With r2SCAN, we obtain for a (010) slab of diiron carbide [Pbcm, no. 57] (9.7 Å thick layer) a calculated band gap E_g of 0.0 eV.
Calculations on caesium tribromide [R-3m, no. 166] with HSE06 yield a calculated band gap E_g of 3.3 eV.
Calculations on a (100) slab of BiAuPtBaSb [P21/m, no. 11] (9.8 Å thick layer) with r2SCAN yield a calculated band gap E_g of 0.0 eV.
With HSE06, we obtain for a (001) slab of NbTi2 (thickness ≈ 13 Å, Zr substituted for the outermost Ti) a calculated band gap E_g of 0.0 eV.
Calculations on a (11-20) slab of Ag2Sc2C (approximately 10 Å thick, indexed in the ordered unit cell, with Lu on the outermost Sc sites) with HSE06 yield a calculated band gap E_g of 0.0 eV.
With HSE06, we obtain for a (110) slab of niobium(III) nitride [I41md, no. 109] (4.1 Å thick layer) a calculated band gap E_g of 0.0 eV. When bulk NbN (phase not stated) is measured, the band gap is 0 eV (a metal, no gap).
Calculations on a (110) slab of CsCl-type iron monosilicide (17.4 Å thick layer) with WC yield a calculated band gap E_g of 0.0 eV. Experiment gives bulk FeSi (B20 (ε), P213) a band gap of 0.05 eV.
With HSE06, we obtain for TiHf2O6 [P42/mnm, no. 136] a calculated band gap E_g of 4.3 eV.
With optB88-vdW, we obtain for a (0001) slab of Zr3N2 [R-3c, no. 167] (5.2 Å thick layer) a calculated band gap E_g of 0.0 eV.
With HSEsol, we obtain for a (100) slab of NbZrHf2N4 [I-4m2, no. 119] (9.0 Å thick layer) a calculated band gap E_g of 0.0 eV.
Calculations on a (100) slab of Zn4CuIr3 [I4/mmm, no. 139] (10.5 Å thick layer) with HSE06 yield a calculated band gap E_g of 0.0 eV.
With HSE06, we obtain for a (010) slab of gadolinium disilicate [P21/c, no. 14] (11.0 Å thick layer) a calculated band gap E_g of 5.4 eV.
With r2SCAN, we obtain for Ni2Ta [Fmmm, no. 69] a calculated band gap E_g of 0.0 eV.
Calculations on a (11-20) slab of Zn2Cd3Se2Te3 [R3m, no. 160] (8.7 Å thick layer) with HSE06 yield a calculated band gap E_g of 2.2 eV.
With HSE12s, we obtain for a (100) slab of RbCs2I3 [Immm, no. 71] (10.6 Å thick layer) a calculated band gap E_g of 4.3 eV.
Calculations on cubic antiperovskite Ca3GeO with HSE06 yield a calculated band gap E_g of 0.5 eV. Experimentally, Ca3GeO (Imma) has an optical gap of 0.8 eV (from a Tauc plot for a direct gap, at room temperature, by diffuse reflectance, on a pressed powder).